Cs2CdSe2O6 in R-3m | DFT (PBEsol) | volume: 18.4 Å3/atom; vs experiment: volume 18.52 Å³/atom (298 K, diffraction)
O₅Pb₂SiZn in P3m1 | rev-vdW-DF2 | volume: 14.4 Å3/atom